At the HSE level, BaMg2Si2 in I4/mmm shows a calculated band gap of 0.00 eV.
According to HLE16, ordered SnS0.5Se1.5 in Cm (remark: doubtful) has an electron effective mass of 0.72 m_0.
According to GGA-PBEsol, Pt5Ni4 in C2/m (remark: without LO-TO splitting) has an ω_max(Γ) of 223 cm^-1.
At the GAM level, UAu2(10-10) surface in P6/mmm (8.3 Å film) (remark: not the ground state) shows a net spin moment of 1.27 μB per atom.
According to r²SCAN+D3(BJ), an atomically thin sheet of RhPCl2 in P3m1 (1 layer) has a calculated direct band gap of 2.634 eV.
At the HISS level, the (001) surface of CoGa2 in Cmcm (17.2 Å film) (remark: doubtful: it includes the strain energy of another functional's geometry) shows a surface energy of 1.46 J/m^2.
At the GGA-PBEsol level, Cs2NaFeH6 in P-3m1 shows a minimum optical phonon frequency ω_min at the Γ point (imaginary modes negative) of -1268 cm^-1.
According to PET-OMat-S (machine-learned potential), Nb2V3Ru3 in Cmmm has a V/N of 14.8 Å³ per atom.
According to r²SCAN, ordered PbZr0.5Ti0.5O3 in Cm has a lattice parameter along the a axis of 5.967 Å, a lattice parameter b of 5.805 Å and a c lattice constant of 7.977 Å.
According to PET-OMat-S (machine-learned potential), YTi2Al4 in I4/mmm has a polycrystalline shear modulus in the Voigt-Reuss-Hill approximation of 45.35 GPa, a Hill Young's modulus EH of 115.0 GPa, a single-crystal elastic constant C11 of 152.9 GPa, a single-crystal elastic constant C12 of 60.26 GPa, a single-crystal elastic constant C13 of 67.74 GPa and a single-crystal elastic constant C33 of 82.47 GPa.
At the HSE level, ordered In0.6Ga0.4Te(010) surface in C2/m (8.5 Å film) shows a calculated band gap of 0.00 eV.
According to GGA-PBEsol, SnCd3SSe3 in Fmm2 has a near-Fermi-level density of states (DOS, window half-width ≈ 0.4 eV) of 0.164 states/eV per atom.
At the r²SCAN level, V4Fe5Ga(110) surface in P4/mmm (4.0 Å film) (remark: doubtful: it includes the strain energy of another functional's geometry) shows a surface energy of 2.07 J/m^2.
According to HSE06+D3(BJ), As substituting for S (site 1 of 3) in Hf2S3Se in P3m1 (1 in 12) (remark: doubtful) has a calculated largest energy gap near the Fermi level of 0.796 eV, a total spin moment per cell of 0.500 μ_B and a maximum local spin moment of 0.150 μ_B.
According to HSE, Pb4Sn3S4Se3 in Cm has a lattice parameter along the a axis of 7.324 Å, a lattice parameter b of 4.228 Å and a c lattice constant of 24.47 Å.
At the EV93 level, an atomically thin sheet of NpSeO5 in P2_1/m (2 layers) shows a maximum local spin moment of 1.132 μ_B.
At the mBEEF level, Ru2Co3(100) surface in C2/m (10.9 Å film) shows a near-Fermi-level density of states (DOS, window half-width ≈ 0.2 eV) of 0.992 states/eV per atom, a spin polarisation of the electronic states near the Fermi level of -0.31 % and a maximum local spin moment of 1.981 μ_B.
According to HSE, Hf substituting for Nb in A15 Nb3In (1 in 24) (remark: doubtful: the cell isn't fully relaxed) has a substitution energy E_sub of -0.38 eV.
At the HSE level, ordered Mg0.5Cd0.5S0.5Se0.5(100) surface in Pmn2_1 (6.2 Å film) shows an E_vac − E_VBM of 6.54 eV.
At the HSE level, Ba2NH(11-20) surface in P-3m1 (5.8 Å film) (remark: doubtful: two programs disagree under PBEsol) shows a minimum atomic pair distance r_min of 2.353 Å.
As measured, Ba2TaN3 (C2/c) has a = 6.13, b = 11.815, c = 13.263 Å (single crystal, X-ray diffraction, on the paper's own axes). According to HSE, Ba2TaN3 in C2/c has a lattice parameter along the a axis of 6.173 Å, a lattice parameter b of 11.84 Å, a c lattice constant of 13.28 Å and a lattice parameter β (conventional cell) of 91.09 deg.
At the DFT-LDA level, a (001) film of BaMgS2 (about 9 Å thick (on the ordered crystal's own axes)) shows an E_vac − E_VBM of 4.65 eV.
At the r²SCAN level, vanadium substituting for Cr in WMo2Cr in P4/mmm (1 in 8) shows a lattice parameter along the a axis of 3.094 Å, a c lattice constant of 6.174 Å, an average nearest-neighbor distance at the 8-coordinate dopant site of 2.657 Å and a change in average atomic volume of 0.270 %.
In the lab, Al0.8Ga0.2Sb (alloy, F-43m) shows a band gap of 1.49 eV (300 K, cast ingot, p-type 8.6e17 to 2.8e18 cm-3, optical). According to HSE, GaAl4Sb5 in I-4m2 has a calculated direct band gap of 1.522 eV.
According to GGA-PBEsol, ordered Hf0.5Zr0.5NbN2 in P3m1 has a heat of formation of -1.57 eV atom⁻¹.
At the HSE level, LaSc2Zn in P4/mmm shows a near-Fermi-level density of states (DOS, window half-width ≈ 0.4 eV) of 0.871 states/eV per atom.
At the DFT-LDA level, a neutral H interstitial in RbBe2F5 in C2 (32-atom cell) shows a calculated largest energy gap near the Fermi level of 2.872 eV and a calculated gap between the highest occupied and lowest unoccupied levels of 2.872 eV.
At the r²SCAN+rVV10 level, Ag substituting for Mg (4-fold site) in Mg3BN3 in P4/mmm (1 in 24) shows a total spin moment per cell of 0.926 μ_B and a maximum local spin moment of 0.271 μ_B.
According to GGA-PBEsol, N substituting for O (site 1 of 3) in åkermanite-type Sr2CuSi2O7 (3.57% N) has a calculated gap between the highest occupied and lowest unoccupied levels of 0.000 eV.
At the DFT-LDA level, ordered Mg0.4Zn0.6Se0.4Te0.6(11-20) surface in R3m (8.5 Å film) shows an electron affinity χ of 3.72 eV.
At the GGA-PBEsol level, Ti3CoZn2(101) surface in P4/mmm (11.5 Å film) shows a near-Fermi-level density of states (DOS, window half-width ≈ 0.2 eV) of 0.961 states/eV per atom and a spin polarisation of the electronic states near the Fermi level of 2.74 %.
According to GGA-PBEsol, In5Al(010) surface in Cmmm (13.2 Å film) has a surface energy of 0.50 J/m^2.